Computed values

When Ir3CuAl6 (P3m1) (biaxially strained by -2% in the (0001) plane) is calculated with DFT (r2SCAN), the density of states within about 0.2 eV of the Fermi level is 0.343 states/eV per atom and the mean in-plane stress, positive in tension is -6.440 GPa. When IrGa (Pnma) is calculated with DFT (r2SCAN), the density is 14.66 g/cm³, the mean distance to the nearest neighbour is 2.546 Å, the lattice constant a is 6.161 Å, the lattice constant b is 2.958 Å, the lattice constant c is 6.512 Å and the mean distance from the Ga site to its 8 nearest neighbours is 2.613 Å. We ran DFT (LDA) on Ni2CuSn (Fm-3m) (+1.5% shear strain between [110] and [001]) and found that its density of states within about 0.2 eV of the Fermi level is 0.535 states/eV per atom and its mean Fermi velocity is 6.266 10⁵ m/s. We ran DFT (r2SCAN) on HfMoN2 (P-6m2) (biaxially strained by -0.75% in the (10-10) plane) and found that its volume is 11.0 Å³/atom. We ran LDA+SOC on Fe5Pb (P-3m1) and found that its magnetic moment is 1.94 μB/atom. We ran DFT (PBEsol) on Nb4InSnC2 (P-6m2) and found that its lowest optical phonon at the zone centre (negative if imaginary) is 71.56 cm⁻¹. Experiment gives BaTiO3 (P4mm) at ambient pressure a Poisson's ratio of 0.325 (298 K). Experiment gives BaTiO3 (cubic, Pm-3m) at ambient pressure a Young's modulus of 120 GPa (ceramic, above Tc), a C11 of 214 GPa, a C12 of 140 GPa and a C44 of 119 GPa. Experiment gives BaTiO3 (tetragonal, P4mm) at ambient pressure a shear modulus of 67 GPa (polycrystal, 293 K, isotropic average from single-crystal data). We ran PET-OMat-S (machine-learned potential) on BTO (Pm-3m) (P = 12 GPa) and found that its shear modulus (Hill average) is 125.2 GPa, its Young's modulus (Hill average) is 313.6 GPa, its elastic constant C11 is 366.1 GPa, its elastic constant C12 is 132.8 GPa, its elastic constant C44 is 131.3 GPa and its Poisson's ratio (Hill average) is 0.252. We ran DFT (LDA) on BaSrCu2S2F2 (P4mm) and found that its lowest optical phonon at the zone centre (negative if imaginary) is 80.57 cm⁻¹. We ran SevenNet-0 (machine-learned potential) on CaMgNi4 (F-43m) and found that its volume is 14.3 Å³/atom. When C3H5ClN2S (P2_1/c) is calculated with r2SCAN+D3(BJ) (remark: doubtful), the hole mass (harmonic mean over directions) is 3.945 m_e. When Sr2YBiO2Te3 (Cm) is calculated with DFT (PBEsol), the formation energy is -1.82 eV/atom. When Pb6CdSTe6 (R3m) (+1% biaxial strain in the (0001) plane, other dimensions held) is calculated with DFT (r2SCAN), the mean distance to the nearest neighbour is 3.187 Å, the shortest distance from Cd to its first shell of neighbours is 3.103 Å and the longest distance from Cd to its first shell of neighbours is 3.110 Å. We ran DFT (PBEsol) on AuNiAl2 (P3m1) (remark: doubtful) and found that its mean Fermi velocity is 5.916 10⁵ m/s. We ran DFT (r2SCAN) on CrNiGe (P63/mmc) (remark: not the ground state) and found that its magnetic moment is 1.11 μB/atom. We ran hybrid DFT (HSE06) on Ba3In2O6 (I4/mmm) (-2.4% (001) biaxial strain, out-of-plane dimension fixed) and found that its calculated smallest direct gap is 3.122 eV and its median energy of the optical transitions is 9.790 eV. When Sc2Cu (I4/mmm) is calculated with PET-OMat-S (machine-learned potential), the volume is 19.9 Å³/atom. We ran DFT (PBEsol) on Sc4TiMnCo6 (P-3m1) and found that its formation energy is -0.34 eV/atom. When LaY5Sc2O12 (P1) is calculated with HSE06+BSE (remark: doubtful), the binding energy of the lowest direct exciton is 0.684 eV and the energy of the lowest bright exciton is 5.375 eV. Experimentally, C52H32N6 (P-1) at ambient pressure has a volume of 10.63 Å³/atom (295 K, diffraction). We ran rVV10 on C52H32N6 (P-1) (P = 1.5 GPa) (remark: doubtful: the cell isn't fully relaxed) and found that its volume is 9.3 Å³/atom. When bcc tin (P = 4.5 GPa) is calculated with hybrid DFT (HSE06), the density of states within about 0.2 eV of the Fermi level is 0.478 states/eV per atom and the mean Fermi velocity is 17.82 10⁵ m/s. When PZO (Amm2) is calculated with WC, the hole mass (harmonic mean over directions) is 0.590 m_e. We ran DFT (PBEsol) on CoPtPd2 (Pmmm) and found that its lowest optical phonon at the zone centre (negative if imaginary) is 102.3 cm⁻¹. We ran DFT (LDA) on Ta8BP3 (P422) and found that its density of states within about 0.4 eV of the Fermi level is 0.550 states/eV per atom. When copper zinc silicon sulfide (Pc) (biaxially strained by -1.5% in the (001) plane) is calculated with DFT (PBEsol), the hole mass (harmonic mean over directions) is 0.695 m_e, the energy relative to the unstrained cell is 4.126 meV/atom and the mean in-plane stress, positive in tension is -2.417 GPa. When PtRuCu2Al6 (P3m1) is calculated with DFT (r2SCAN), the formation energy is -0.58 eV/atom. We ran v2-sregTM on LaCuSe3 (R-3c) and found that its density of states within about 0.4 eV of the Fermi level is 0.405 states/eV per atom. When CuAg5As2S8 (C2) is calculated with hybrid DFT (HSE06), the shortest distance from As to its first shell of neighbours is 2.171 Å and the longest distance from As to its first shell of neighbours is 2.213 Å. We ran DFT (r2SCAN) on LaPtPO (P4/nmm) (using the LaPtAsO cell parameters) and found that its density of states within about 0.2 eV of the Fermi level is 0.304 states/eV per atom. We ran HSE12s on TaPt4Al5 (P4/mmm) and found that its density of states within about 0.2 eV of the Fermi level is 0.316 states/eV per atom. We ran DFT (r2SCAN) on AlInPSb (Pm) and found that its calculated band gap is 0.50 eV. We ran MACE-MPA-0 (machine-learned potential) on K6OSe2 (P-3m1) and found that its volume is 29.4 Å³/atom. We ran HLE17 on MgBeCd2Te4 (P3m1) and found that its electron effective mass is 0.18 m_e.